rock-salt LiCl, P = 2.5 GPa by DFT (PBEsol) -> Poisson's ratio from the Hill-averaged bulk and shear moduli 0.236, longitudinal wave speed c$_{L}$ in a polycrystal 6.064 km/s, aggregate shear-wave velocity V$_{S}$ 3.563 km/s, Debye temperature derived from elastic moduli 474.4 K; vs lab value: LiCl (Fm-3m) at ambient pressure: transverse speed of sound = 3.058 km/s (298 K), Debye temperature = 422 K; LiCl (NaCl structure, Fm-3m) at ambient pressure: Poisson's ratio = 0.248 (polycrystal, 298 K, Voigt-Reuss-Hill average of single-crystal constants, from single-crystal elastic constants); LiCl (rock salt, Fm-3m) at ambient pressure: longitudinal speed of sound = 5.273 km/s (295 K, Hill average of single-crystal constants, ultrasonic pulse)
B1 HfC by DFT (PBE) -> Poisson's ratio from the Hill-averaged bulk and shear moduli 0.195, longitudinal wave speed c$_{L}$ in a polycrystal 6.216 km/s, aggregate shear-wave velocity V$_{S}$ 3.828 km/s, Debye temperature derived from elastic moduli 541.2 K; vs lab value: Poisson's ratio = 0.17 (rock salt), Debye temperature = 553 K (from elastic constants, per gram-atom basis, average or preferred value)
wurtzite AlN, biaxially strained by +0.5% in the (10$\bar{1}$0) plane by DFT (PBEsol) -> Poisson's ratio from the Hill-averaged bulk and shear moduli 0.248, longitudinal wave speed c$_{L}$ in a polycrystal 10.50 km/s, aggregate shear-wave velocity V$_{S}$ 6.081 km/s, Debye temperature derived from elastic moduli 916.2 K; vs lab value: unstrained AlN (P63mc): longitudinal speed of sound = 11 km/s, transverse speed of sound = 6280 m/s (ceramic), Debye temperature = 988 K (300 K); unstrained AlN (hexagonal, P63mc): Poisson's ratio = 0.25 (ceramic)
half-Heusler MgNiSb by DFT (PBEsol) -> Poisson's ratio from the Hill-averaged bulk and shear moduli 0.290, longitudinal wave speed c$_{L}$ in a polycrystal 4.958 km/s, aggregate shear-wave velocity V$_{S}$ 2.697 km/s, Debye temperature derived from elastic moduli 341.1 K
LaPb$_{3}$ (space group No. 221), P = 2 GPa by DFT (PBEsol) -> Poisson's ratio from the Hill-averaged bulk and shear moduli 0.311, longitudinal wave speed c$_{L}$ in a polycrystal 3.005 km/s, aggregate shear-wave velocity V$_{S}$ 1.572 km/s, Debye temperature derived from elastic moduli 172.2 K
rock-salt ScP (space group No. 225) by DFT (PBEsol) -> Poisson's ratio from the Hill-averaged bulk and shear moduli 0.235, longitudinal wave speed c$_{L}$ in a polycrystal 7.470 km/s, aggregate shear-wave velocity V$_{S}$ 4.395 km/s, Debye temperature derived from elastic moduli 552.0 K
NbMo (space group Pm-3m) by DFT (PBEsol) -> Poisson's ratio from the Hill-averaged bulk and shear moduli 0.334, longitudinal wave speed c$_{L}$ in a polycrystal 6.026 km/s, aggregate shear-wave velocity V$_{S}$ 3.010 km/s, Debye temperature derived from elastic moduli 396.5 K; vs lab value: Nb0.5Mo0.5 (alloy, bcc, Im-3m): Debye temperature = 380 K (calorimetric)
delta-TiN by DFT (PBEsol) -> Poisson's ratio from the Hill-averaged bulk and shear moduli 0.241, longitudinal wave speed c$_{L}$ in a polycrystal 9.983 km/s, aggregate shear-wave velocity V$_{S}$ 5.832 km/s, Debye temperature derived from elastic moduli 915.5 K; vs lab value: Poisson's ratio = 0.19 (polycrystal, 298 K), longitudinal speed of sound = 9.4 km/s (Brillouin scattering), transverse speed of sound = 5.72 km/s (Brillouin scattering), Debye temperature = 650 K
L21 NbFe$_{2}$Al by DFT (PBEsol) -> Poisson's ratio from the Hill-averaged bulk and shear moduli 0.253, longitudinal wave speed c$_{L}$ in a polycrystal 7.296 km/s, aggregate shear-wave velocity V$_{S}$ 4.197 km/s, Debye temperature derived from elastic moduli 597.9 K
B3 BeSe, P = 12 GPa by DFT (PBEsol) -> Poisson's ratio from the Hill-averaged bulk and shear moduli 0.289, longitudinal wave speed c$_{L}$ in a polycrystal 6.490 km/s, aggregate shear-wave velocity V$_{S}$ 3.538 km/s, Debye temperature derived from elastic moduli 476.7 K
rock-salt PbSe (space group No. 225) by DFT (PBEsol) -> Poisson's ratio from the Hill-averaged bulk and shear moduli 0.263, longitudinal wave speed c$_{L}$ in a polycrystal 3.358 km/s, aggregate shear-wave velocity V$_{S}$ 1.904 km/s, Debye temperature derived from elastic moduli 206.5 K; vs lab value: Poisson's ratio = 0.29 (300 K, ultrasonic pulse-echo), longitudinal speed of sound = 3200 m/s, or 3.2 km/s (300 K, ultrasonic pulse-echo), transverse speed of sound = 1760 m/s (NaCl type), Debye temperature = 138 K (cubic, single crystal)
zinc-blende BeTe by DFT (PBEsol) -> Poisson's ratio from the Hill-averaged bulk and shear moduli 0.225, longitudinal wave speed c$_{L}$ in a polycrystal 4.724 km/s, aggregate shear-wave velocity V$_{S}$ 2.816 km/s, Debye temperature derived from elastic moduli 330.7 K
KTaSe$_{3}$ (space group No. 221) by DFT (PBEsol) -> Poisson's ratio from the Hill-averaged bulk and shear moduli 0.295, longitudinal wave speed c$_{L}$ in a polycrystal 4.494 km/s, aggregate shear-wave velocity V$_{S}$ 2.422 km/s, Debye temperature derived from elastic moduli 272.6 K
rock-salt CsH (space group Fm-3m) by DFT (PBEsol) -> Poisson's ratio from the Hill-averaged bulk and shear moduli 0.202, longitudinal wave speed c$_{L}$ in a polycrystal 2.345 km/s, aggregate shear-wave velocity V$_{S}$ 1.433 km/s, Debye temperature derived from elastic moduli 150.8 K
rock-salt RbBr (space group Fm-3m) by rSCAN -> Poisson's ratio from the Hill-averaged bulk and shear moduli 0.279, longitudinal wave speed c$_{L}$ in a polycrystal 2.654 km/s, aggregate shear-wave velocity V$_{S}$ 1.469 km/s, Debye temperature derived from elastic moduli 140.9 K; vs lab value: Poisson's ratio = 0.298 (rock salt, single crystal, 295 K, Hill average of single-crystal constants, ultrasonic pulse), longitudinal speed of sound = 2.58 km/s (B1, polycrystal), transverse speed of sound = 1.382 km/s (NaCl structure, polycrystal, derived from elastic constants and density, VRH average), Debye temperature = 132 K (calorimetric, from specific heat between half and 1.5 times theta)
antifluorite Rb$_{2}$Te (space group No. 225) by DFT (PBEsol) -> Poisson's ratio from the Hill-averaged bulk and shear moduli 0.306, longitudinal wave speed c$_{L}$ in a polycrystal 2.481 km/s, aggregate shear-wave velocity V$_{S}$ 1.312 km/s, Debye temperature derived from elastic moduli 118.5 K
zinc-blende Si$_{0.5}$Ge$_{0.5}$, biaxially strained by -1% in the (001) plane by DFT (PBEsol) -> Poisson's ratio from the Hill-averaged bulk and shear moduli 0.224, longitudinal wave speed c$_{L}$ in a polycrystal 6.392 km/s, aggregate shear-wave velocity V$_{S}$ 3.810 km/s, Debye temperature derived from elastic moduli 455.4 K
perovskite-type LuRh$_{3}$B by DFT (PBEsol) -> Poisson's ratio from the Hill-averaged bulk and shear moduli 0.288, longitudinal wave speed c$_{L}$ in a polycrystal 5.470 km/s, aggregate shear-wave velocity V$_{S}$ 2.985 km/s, Debye temperature derived from elastic moduli 411.0 K
Pt (space group No. 225) by PET-OMAD-S (machine-learned potential) -> Poisson's ratio from the Hill-averaged bulk and shear moduli 0.428, longitudinal wave speed c$_{L}$ in a polycrystal 3.828 km/s, aggregate shear-wave velocity V$_{S}$ 1.355 km/s, Debye temperature derived from elastic moduli 185.9 K; vs lab value: Poisson's ratio = 0.377 (293 K), longitudinal speed of sound = 3.96 km/s (polycrystal, 293 K), transverse speed of sound = 1.76 km/s (polycrystal), Debye temperature = 240 K (low-temperature value)
cubic Na$_{3}$Sb (space group No. 225) by DFT (PBEsol) -> Poisson's ratio from the Hill-averaged bulk and shear moduli 0.279
InN (space group No. 216) by DFT (PBEsol) -> Poisson's ratio from the Hill-averaged bulk and shear moduli 0.327, longitudinal wave speed c$_{L}$ in a polycrystal 5.458 km/s, aggregate shear-wave velocity V$_{S}$ 2.765 km/s, Debye temperature derived from elastic moduli 369.9 K; vs lab value: InN (P63mc): Debye temperature = 660 K (calorimetric, fit over narrow temperature range, heat capacity Debye fit)
α-CsCl (space group No. 221) by DFT (PBE) -> Poisson's ratio from the Hill-averaged bulk and shear moduli 0.280, longitudinal wave speed c$_{L}$ in a polycrystal 2.543 km/s, aggregate shear-wave velocity V$_{S}$ 1.406 km/s, Debye temperature derived from elastic moduli 139.9 K; vs lab value: Poisson's ratio = 0.27 (cubic, polycrystal, 293 K), longitudinal speed of sound = 2.82 km/s (CsCl type, 286 K, Hill average from single-crystal constants, ultrasonic pulse), transverse speed of sound = 1.576 km/s (CsCl type, 293 K, Hill average from single-crystal constants, ultrasonic pulse), Debye temperature = 166 K
zinc-blende BeS by PET-OMAD-S (machine-learned potential) -> Poisson's ratio from the Hill-averaged bulk and shear moduli 0.224, longitudinal wave speed c$_{L}$ in a polycrystal 8.553 km/s, aggregate shear-wave velocity V$_{S}$ 5.099 km/s, Debye temperature derived from elastic moduli 694.5 K
half-Heusler NbRuSb (space group F-43m) by PET-OMAD-S (machine-learned potential) -> Poisson's ratio from the Hill-averaged bulk and shear moduli 0.337, longitudinal wave speed c$_{L}$ in a polycrystal 5.220 km/s, aggregate shear-wave velocity V$_{S}$ 2.587 km/s, Debye temperature derived from elastic moduli 323.2 K
half-Heusler LiZnAs (space group No. 216) by DFT (PBEsol) -> Poisson's ratio from the Hill-averaged bulk and shear moduli 0.207, longitudinal wave speed c$_{L}$ in a polycrystal 4.980 km/s, aggregate shear-wave velocity V$_{S}$ 3.026 km/s, Debye temperature derived from elastic moduli 387.4 K
cubic Rb$_{2}$Se by DFT (PBEsol) -> Poisson's ratio from the Hill-averaged bulk and shear moduli 0.302, longitudinal wave speed c$_{L}$ in a polycrystal 2.741 km/s, aggregate shear-wave velocity V$_{S}$ 1.458 km/s, Debye temperature derived from elastic moduli 139.8 K
griceite (LiF), P = 20 GPa by DFT (PBE) -> Poisson's ratio from the Hill-averaged bulk and shear moduli 0.255, longitudinal wave speed c$_{L}$ in a polycrystal 9.052 km/s, aggregate shear-wave velocity V$_{S}$ 5.194 km/s, Debye temperature derived from elastic moduli 902.4 K; vs lab value: LiF (Fm-3m) at ambient pressure: Poisson's ratio = 0.216 (isotropic average of measured elastic constants), longitudinal speed of sound = 7.323 km/s (isotropic speed), transverse speed of sound = 4.31 km/s, Debye temperature = 740 K (value at 0 K)
rock-salt AgBr (space group No. 225), P = 6 GPa by DFT (PBEsol) -> Poisson's ratio from the Hill-averaged bulk and shear moduli 0.430; vs lab value: AgBr (rock salt, Fm-3m) at ambient pressure: Poisson's ratio = 0.399 (single crystal, 300 K, Hill average of measured single-crystal constants, ultrasonic pulse)
rock-salt YSb by DFT (PBEsol) -> Poisson's ratio from the Hill-averaged bulk and shear moduli 0.264, longitudinal wave speed c$_{L}$ in a polycrystal 4.325 km/s, aggregate shear-wave velocity V$_{S}$ 2.450 km/s, Debye temperature derived from elastic moduli 265.1 K
cubic Ca$_{2}$Si by DFT (PBE) -> Poisson's ratio from the Hill-averaged bulk and shear moduli 0.227, longitudinal wave speed c$_{L}$ in a polycrystal 5.985 km/s, aggregate shear-wave velocity V$_{S}$ 3.558 km/s, Debye temperature derived from elastic moduli 374.9 K
ZrPtSi (space group No. 216) by DFT (PBEsol) -> Poisson's ratio from the Hill-averaged bulk and shear moduli 0.323, longitudinal wave speed c$_{L}$ in a polycrystal 5.267 km/s, aggregate shear-wave velocity V$_{S}$ 2.694 km/s, Debye temperature derived from elastic moduli 339.1 K
OsSi (space group Pm-3m) by DFT (PBEsol) -> Poisson's ratio from the Hill-averaged bulk and shear moduli 0.305, longitudinal wave speed c$_{L}$ in a polycrystal 5.958 km/s, aggregate shear-wave velocity V$_{S}$ 3.157 km/s, Debye temperature derived from elastic moduli 450.4 K